{"compound": "rhombohedral Ni2 Pd1 Sn4(10-11) slab", "space_group": "R-3m", "system": "film thickness 10.6 Å", "method": "HISS", "calculated E_gap [eV]": 0.00}
{"compound": "orthorhombic Ge1 Mn1 Ni1(001) slab", "space_group": "Pnma", "system": "film thickness 10.5 Å", "method": "HSE06", "calculated E_gap [eV]": 0.00}
{"compound": "monoclinic Al1 As2 Ga3 Sb2(010) slab", "space_group": "Cm", "system": "film thickness 10.5 Å", "method": "sX-LDA", "calculated E_gap [eV]": 0.89}
{"compound": "Rb2HgO2", "space_group": "I4/mmm", "system": "(110) surface, 11.6 Å film", "method": "r²SCAN", "calculated E_gap [eV]": 2.56}
{"compound": "monoclinic S3 Se2 Sn3 Te1", "space_group": "Cm", "system": "two-dimensional (2D) nanosheet, 2L", "method": "HSE12s+SOC", "calculated E_gap [eV]": 0.28}
{"compound": "Fe3 Ni2 Pt1", "system": "thin (110)-oriented layer, about 7 Å thick, orientation given in the ordered crystal's axes, with tungsten in place of the outermost iron", "method": "HSE06", "calculated E_gap [eV]": 0.00}
{"compound": "scheelite-type scandium orthovanadate(001) slab", "system": "film thickness 13.2 Å", "method": "HISS", "calculated E_gap [eV]": 4.84, "measured": "bulk ScVO4 (I41/amd): optical gap 3.49 eV (77 K, lowest band of the luminescence excitation spectrum)"}
{"compound": "W2Co3Ni3", "space_group": "R32", "method": "r2SCAN+rVV10", "calculated E_gap [eV]": 0.00}
{"compound": "monoclinic Ba1 Cd1 Ga2 Zn1", "space_group": "C2", "method": "SOGGA11", "calculated E_gap [eV]": 0.00}
{"compound": "orthorhombic Mo1 Pt2(001) slab", "space_group": "Immm", "system": "film thickness 12.4 Å", "method": "PBEsol", "calculated E_gap [eV]": 0.00}
{"compound": "RbLiO", "space_group": "Pnma", "system": "(010) surface, 8.7 Å film", "method": "HSE06", "calculated E_gap [eV]": 2.44}
{"compound": "ZnMoO4", "space_group": "C2/c", "method": "vdW-DF-C09", "calculated E_gap [eV]": 2.46, "measured": "ZnMoO4 (wolframite, P2/c): band gap 3.22 eV"}